compound  space group  system  method  result  experimental value
BiMnSe₂Br  R3̄m, #166  -  r²SCAN+rVV10  volume per atom 26.8 Å^3/atom  -
Na₇Cu₂F₁₁  P1̄, #2  -  DFT (r2SCAN)  maximum local magnetic moment 0.75 μ_B; spontaneous magnetization 0.00 T; energy of the lowest non-ferromagnetic order relative to the ferromagnetic state -4 meV per magnetic atom  -
ScCr2  I4122  -  DFT (r2SCAN)  formation energy from the elements 0.14 eV per atom  -
NiAs-type PtSb  -  compare: mixture  RPBE  V_RPBE 21.90 Å^3/atom; formation energy computed using the RPBE functional -0.397 eV per atom  volume = 20.10 Å³/atom (diffraction), formation enthalpy = -0.545 eV/atom (298.15 K, direct synthesis calorimetry)
LuScCl₃  C2/m, #12  -  a fit to the RPA's screening (on r²SCAN's bands)  inverse screening length 1.27 Å⁻¹  -
K₂LiAuO₂  P4/mmm, #123  -  r²SCAN+rVV10  ρ 4.55 g cm⁻³; cohesive energy of the solid 3.40 eV per atom  -
ScHfZr  Pmmn, #59  -  DFT (r2SCAN)  magnetic moment per atom 0.00 μB per atom  -
GaV₂O₅  Cc, #9  -  r²SCAN+U  volume per atom 10.2 Å^3/atom  -
La₃(CN₂)₄I  P2₁/m, #11  -  r²SCAN+rVV10  volume per atom 17.5 Å^3/atom  -
La₃MgN  Pm3̄m, #221  -  DFT (r2SCAN)  ρ 5.43 g cm⁻³; cohesive energy of the solid 4.37 eV per atom; density of states at the Fermi energy 0.86 per eV per atom  -
GdMg₈Cu  C2/m, #12  -  DFT (r2SCAN)  formation energy from the elements -0.03 eV per atom  -
LiCuVO4  Imma  -  hybrid DFT (HSE06)  calculated band gap Eg 3.36 eV  optical gap = 2.15 eV (single crystal, along b, ellipsometry on cooling)